Calculated properties

Task: estimate the PET-OMat-S (machine-learned potential) result for CdZn5S6 (space group Cm) (+0.8% biaxial strain in the (100) plane).
Answer: ΔE vs. the undeformed cell 0.972 meV/atom and average of the two in-plane principal stresses (tension taken as positive) 0.912 GPa

Q: What does DFT (PBEsol) give for TaNbAsP (space group Imm2) (-1.5% biaxial strain in the (001) plane)?
A: The average Fermi velocity is 3.411 10⁵ m/s.

Task: estimate the GFN1-xTB (tight binding) result for HfSi5N8 (space group #82) (+0.8% [001] uniaxial strain).
Answer: theoretical direct band gap 2.075 eV

Task: estimate the DFT (LDA) result for Mg2Ge (space group #225) (using the Mg2Sn cell parameters).
Answer: Hill shear modulus 32.09 GPa, Young's modulus E in the Hill approximation 69.38 GPa, elastic stiffness c11 78.23 GPa, elastic stiffness c12 2.27 GPa and elastic stiffness c44 28.68 GPa
Measurements on unstrained Mg2Ge (Fm-3m) find a shear modulus of 46.9 GPa (single crystal, isotropic average of measured single-crystal elastic constants), a C11 of 117.9 GPa (sound velocities), a C12 of 23 GPa (sound velocities) and a C44 of 46.5 GPa.

Task: estimate the DFT (PBE) result for TiO2 (space group #227) (+3% equibiaxial strain in (001)) (remark: without LO-TO splitting).
Answer: ω_max(Γ) 949 cm^-1
Experimentally, unstrained TiO2 (rutile, P42/mnm) has a highest zone-centre phonon of 826 cm⁻¹ (Raman-active B2g mode).

Q: What does DFT (LDA) give for Hg3SiTe (space group Pmmm)?
A: The ρ is 10.49 g/cm³, the average nearest-neighbor distance is 2.730 Å, the a is 3.088 Å, the lattice parameter b is 5.237 Å, the unit cell dimension c is 7.411 Å and the first-shell ⟨d⟩ at the Hg site is 2.873 Å.

Task: estimate the DFT (PBEsol) result for Ge2Sb2Se2Te3 (space group Cm).
Answer: volume 27.9 Å3/atom

Q: What does DFT (PBE) give for Co3NiSi8 (space group #221) (+2.4% strain along [001], no Poisson relaxation)?
A: The average nearest-neighbor distance is 2.344 Å, the minimum first-shell coordination distance d_min of Co is 2.342 Å and the largest Co–ligand distance in the first coordination shell is 2.345 Å.

Task: estimate the DFT (r2SCAN) result for Tl4FeF7 (space group #216).
Answer: net spin moment 0.42 μB per atom

Q: What does PET-OMat-S (machine-learned potential) give for TiSi4C5 (space group #156)?
A: The heat of formation is -0.18 eV per atom.

Task: estimate the MACE-MPA-0 (machine-learned potential) result for La2MgSnO6 (space group #123) (remark: without LO-TO splitting).
Answer: ω_max(Γ) 775 cm^-1
Measurements on La2MgSnO6 (P21/c) find a highest zone-centre phonon of 668.6 cm⁻¹ (powder, Raman).

Task: estimate the DFT (PBE) result for CrFeCN (space group P3m1) (-1.6% biaxial strain in the (0001) plane).
Answer: electronic DOS in a window of about ±0.2 eV centered on the Fermi energy 0.644 states/eV per atom, average Fermi velocity 2.326 10⁵ m/s, spin polarization near E_F -28.19 %, maximum site-projected spin moment 1.073 Bohr magnetons, ΔE vs. the undeformed cell 4.634 meV/atom and average of the two in-plane principal stresses (tension taken as positive) -3.329 GPa

Task: estimate the LAK result for HgZnBiBr (space group P3m1) (on the lattice of HgZnBiI).
Answer: electronic DOS in a window of about ±0.2 eV centered on the Fermi energy 0.194 states/eV per atom and average Fermi velocity 3.169 10⁵ m/s

Q: What does GFN1-xTB (tight binding) give for wurtzite AlAs (remark: without LO-TO splitting)?
A: The ω_max(Γ) is 343 cm^-1.
Experimentally, AlAs (zinc blende, F-43m) has a highest zone-centre phonon of 363 cm⁻¹ (Raman).

Task: estimate the MACE-MPA-0+D3(BJ) (machine-learned potential) result for Al4Te2SeS (space group #156).
Answer: elastic stiffness c44 10.10 GPa and Poisson's ratio from the Hill-averaged bulk and shear moduli 0.268

Q: What does PBE+D3 give for Ga5AlN6 (space group Cm)?
A: The volume is 11.5 Å3/atom.

Task: estimate the SevenNet-0 (machine-learned potential) result for Cd3F2Br4 (space group #139) (+1.6% equibiaxial strain in (001)).
Answer: ΔE vs. the undeformed cell 2.604 meV/atom and average of the two in-plane principal stresses (tension taken as positive) 0.791 GPa

Task: estimate the PET-MAD-S 1.6 (machine-learned potential) result for NbMo3C2N2 (space group #6).
Answer: Hill shear modulus 180.2 GPa, Young's modulus E in the Hill approximation 448.7 GPa, Poisson's ratio from the Hill-averaged bulk and shear moduli 0.245, longitudinal wave velocity of the polycrystalline aggregate 7.944 km s⁻¹, transverse sound velocity v_t of the polycrystalline aggregate 4.619 km s⁻¹ and Debye temperature derived from elastic moduli 693.8 K

Q: What does SevenNet-0 (machine-learned potential) give for InAlSn4O2 (space group #187)?
A: The heat of formation is -0.47 eV per atom.

Q: What does DFT (PBE) give for TiAl2 (space group #65) (+1% [010] uniaxial strain)?
A: The lowest zone-center optical phonon frequency (negative if imaginary) is 209.5 cm^-1.

Task: estimate the PET-MAD-S 1.6 (machine-learned potential) result for ordered Ge0.2Si0.8C (space group #156) (using the SnSi4C5 cell parameters).
Answer: Hill shear modulus 158.5 GPa, Young's modulus E in the Hill approximation 356.3 GPa, elastic stiffness c11 392.1 GPa, elastic stiffness c12 62.44 GPa, elastic stiffness c13 22.84 GPa and elastic stiffness c33 419.9 GPa

Task: estimate the hybrid DFT (HSE06) result for Li2PbWO6 (space group #83) (using the Li2GeWO6 cell parameters).
Answer: theoretical band gap 2.40 eV

Q: What does PET-MAD-S 1.6 (machine-learned potential) give for TlHgCl3 (space group Pm-3m)?
A: The volume is 29.0 Å3/atom.

Q: What does DFT (r2SCAN) give for HgCr2Al2O7 (space group #15)?
A: The net spin moment is 0.50 μB per atom.